1. HfPb$_{2}$S$_{6}$Sn in No. 38, lattice parameters set to Pb$_{2}$SnTiS$_{6}$ values: DFT (PBEsol) average nearest-neighbor distance 2.463 Å, average distance from the Hf site to its 4 nearest neighbors 2.380 Å
2. C$_{2}$SiZr in No. 156: rSCAN (remark: doubtful: it includes the strain energy of another functional's geometry) formation energy -0.15 eV atom⁻¹
3. InTe, 2D slab, strained +0.5% along both in-plane axes: GLLB-SC hole effective mass (harmonic mean over directions) 2.549 m_0
4. GeSc$_{2}$SeTe$_{3}$, 2D slab, strained +1% along both in-plane axes: rev-vdW-DF2 E(ε) − E(0) 1.366 meV per atom, avg. in-plane σ$_{2D}$ (tension > 0) 1.101 N/m
5. Mg$_{4}$S$_{2}$SeTe in No. 156: PBE+D3 (remark: doubtful: it includes the strain energy of another functional's geometry) formation energy -1.26 eV atom⁻¹
6. C$_{3}$Si$_{2}$Sn in No. 36: DFT (PBE) hole effective mass (harmonic mean over directions) 0.652 m_0
7. ordered Si$_{0.5}$Ge$_{0.125}$Sn$_{0.375}$ in No. 35, (001)-plane biaxial strain: -0.8%: DFT (r2SCAN) mean atomic volume 25.2 Å^3/atom
8. AuNa$_{3}$O in No. 221: DFT (PBEsol) softest optical mode frequency at q = 0 (negative if unstable) 84.17 cm-1, optical birefringence (extraordinary minus ordinary) 0.000
9. 4H-SnS2 in P63mc, +1.6% biaxial strain in the (0001) plane: PBE+D3(BJ) E(ε) − E(0) 5.114 meV per atom, avg. in-plane stress (+ = tension) 2.205 GPa
10. Mg4HfSiO8 in C2/m, at 4 GPa: DFT (r2SCAN) lattice parameter a 10.23 Å, b-axis lattice constant 5.854 Å, unit cell dimension c 5.926 Å, calculated density 4.941 g/cm^3, average nearest-neighbor distance 1.884 Å, min. Si–1NN distance 1.779 Å
11. SnWS3Se in Ima2: SevenNet-0 (machine-learned potential) (remark: without LO-TO splitting) maximum zone-center phonon frequency (no LO-TO splitting) 316 cm-1
12. InAgTi2O6 in I-42m: DFT (r2SCAN) mean atomic volume 11.1 Å^3/atom
13. cristobalite-type BO$_{4}$P in No. 82: HSE06@PBE computed min. direct gap 9.406 eV
14. PdSe2 in Pa-3, +2.4% uniaxial strain along [001], other dimensions held: rev-vdW-DF2 average nearest-neighbor distance 2.511 Å, min. Pd–1NN distance 2.607 Å, longest Pd–X distance (X = first-shell neighbor) 2.664 Å
15. O$_{2}$Si in No. 180, +1% uniaxial deformation along [0001], cell otherwise fixed: non-SCC DFTB (tight binding) (remark: without LO-TO splitting) maximum zone-center phonon frequency (no LO-TO splitting) 1200 cm-1; vs observed: unstrained O2Si (P42/mnm): highest zone-centre phonon = 966.2 cm⁻¹ (Raman)
16. PdPtSSe$_{3}$ in No. 4, -1.5% uniaxial strain parallel to [010]: rev-vdW-DF2 E(ε) − E(0) 1.853 meV per atom, uniaxial normal stress (compression negative) -1.782 GPa
17. 3R-CuInO$_{2}$: DFT (PBEsol) softest optical mode frequency at q = 0 (negative if unstable) 124.9 cm-1
18. B$_{2}$CrZr$_{2}$ in No. 127: DFT (PBE) (remark: not the ground state) formation energy -0.50 eV atom⁻¹
19. RbAg3O2 in P-3m1: DFT (PBE) calculated density 4.751 g/cm^3, average nearest-neighbor distance 2.342 Å, lattice parameter a 5.777 Å, unit cell dimension c 5.333 Å, average distance from the Rb site to its 18 nearest neighbors 3.828 Å
20. Ge$_{2}$SbScTe$_{5}$ in No. 156: GLLB-SC hole effective mass (harmonic mean over directions) 0.125 m_0
21. CoGe$_{4}$NiPt$_{2}$ in No. 6, +0.8% uniaxial strain parallel to [100]: vdW-DF-C09 computed energy band gap 0.00 eV
22. Nb$_{3}$Sn in No. 221, (111)-plane biaxial strain: -1%: DFT (r2SCAN) lattice parameter a 4.196 Å, calculated density 8.937 g/cm^3, average nearest-neighbor distance 2.948 Å, min. Nb–1NN distance 2.948 Å, longest Nb–X distance (X = first-shell neighbor) 2.985 Å, perpendicular strain ε$_{⊥}$ along the (111) normal 0.848 %; vs observed: unstrained Nb3Sn (Cr3Si type, Pm-3n): density = 8.95 g/cm³
23. HgS$_{2}$SeZn$_{2}$ in No. 156: DFT (PBEsol) computed min. direct gap 0.529 eV
24. In2GaAlN4 in P3m1, #156: DFT (LDA) computed min. direct gap 0.614 eV
25. WS3 in P4/nmm: DFT (r2SCAN) (remark: doubtful: it relaxed to a cell whose proportions differ from the given one's by over 8%) mean atomic volume 30.2 Å^3/atom
26. AsGaIn$_{2}$P$_{2}$ in No. 156: GFN1-xTB (tight binding) mean atomic volume 25.2 Å^3/atom
27. BaO$_{6}$PbSrTi in No. 25, (001)-plane biaxial strain: +2.4%: TPSS electron effective mass 0.45 m_0
28. Cl$_{2}$IPY$_{2}$ in No. 47: DFT (PBEsol) calculated density 3.982 g/cm^3, average nearest-neighbor distance 2.768 Å, lattice parameter a 5.476 Å, b-axis lattice constant 5.478 Å, unit cell dimension c 5.653 Å, average distance from the I site to its 2 nearest neighbors 2.826 Å
29. AlBN2 in P3m1, -2.4% biaxial strain in the (0001) plane: DFT (PBE) mean atomic volume 8.0 Å^3/atom
30. GeS$_{2}$ in No. 72, (001)-plane biaxial strain: +2.4%: rVV10 hole effective mass (harmonic mean over directions) 1.900 m_0, E(ε) − E(0) 2.349 meV per atom, avg. in-plane stress (+ = tension) 0.558 GPa
31. NiSn in Pm-3m: DFT (r2SCAN) mean atomic volume 15.9 Å^3/atom; vs observed: NiSn (P63/mmc): volume = 18.18 Å³/atom (diffraction)
32. Lu$_{3}$S$_{4}$Zr in No. 221: SevenNet-0 (machine-learned potential) mean atomic volume 19.0 Å^3/atom